K$_2$S$_3$ (dipotassium trisulfide) in #36, +1.5% biaxial strain in the (001) plane; r2SCAN+D3(BJ)-ATM; mean atomic volume 27.0 A^3/atom [experiment: unstrained K2S3 (Cmc21): volume 27.08 Å³/atom (diffraction)]
YScInN$_3$ in #44; PBEsol0; computed energy gap 2.93 eV
CoCuSbP in P3m1; RPBE; computed energy gap 0.00 eV
Ba$_2$InTaO$_6$ (barium indium tantalate) in #123, -1.5% biaxial strain in the (110) plane; PBEsol; strain energy 5.761 meV/atom; mean in-plane normal stress in the tension-positive convention -4.471 GPa
VC in P63/mmc, started as NiAs type; PET-MAD-S 1.6 (machine-learned potential); formation energy from the elements -0.39 eV/atom [experiment: VC (Fm-3m): formation enthalpy -101.78 kJ/mol, or -0.52746 eV/atom (298 K)]
MgZnO$_2$ in #166; PBE+D3(BJ) (remark: doubtful: it includes the strain energy of another functional's geometry); total energy with respect to the Amm2 structure 5.79 meV/atom
HfCoIr$_2$Si$_4$ in #6, -1.5% biaxial strain in the (001) plane; PET-MAD-S 1.6 (machine-learned potential); strain energy 6.481 meV/atom; mean in-plane normal stress in the tension-positive convention -4.904 GPa
GaAlN$_2$ in #31; LDA; directionally averaged hole effective mass (harmonic mean) 0.614 m_0
GaSc$_2$BN$_4$ in #6, on the lattice of GaAl2BN4; PBE; directionally averaged hole effective mass (harmonic mean) 1.372 m_0
In$_2$AlAsSb$_2$ in #156, +3% biaxial strain in the (0001) plane; r2SCAN; cell length a 4.577 Å; c-axis length 10.71 Å; ρ 4.915 g/cm3; average nearest-neighbor distance ⟨d$_{NN}$⟩ 2.691 Å; distance from aluminum to the closest atom in its first coordination shell 2.672 Å; longest Al–X distance (X = first-shell neighbor) 2.758 Å
Sn$_7$CuO$_8$ in #8; rev-vdW-DF2; maximum spin magnetic moment on a single atom 0.342 μB
PtCu6Al in R-3m; SevenNet-l3i5 (machine-learned potential) (remark: without LO-TO splitting); highest optical phonon frequency at Γ 278 cm^-1
ZrOTe in #216; MACE-MPA-0 (machine-learned potential); formation energy from the elements -0.84 eV/atom
PtZnGe$_2$ in #164; SevenNet-0 (machine-learned potential); mean atomic volume 18.7 A^3/atom
RhCo in #65; PW91; electronic DOS in a window of about ±0.2 eV centered on the Fermi energy 1.453 states/eV per atom; average Fermi velocity 3.443 10⁵ m/s; spin polarisation in the vicinity of the Fermi level -40.77 %; maximum spin magnetic moment on a single atom 1.914 μB
Sn$_2$HfSiO$_8$ in #35; HSEsol; computed energy gap 3.68 eV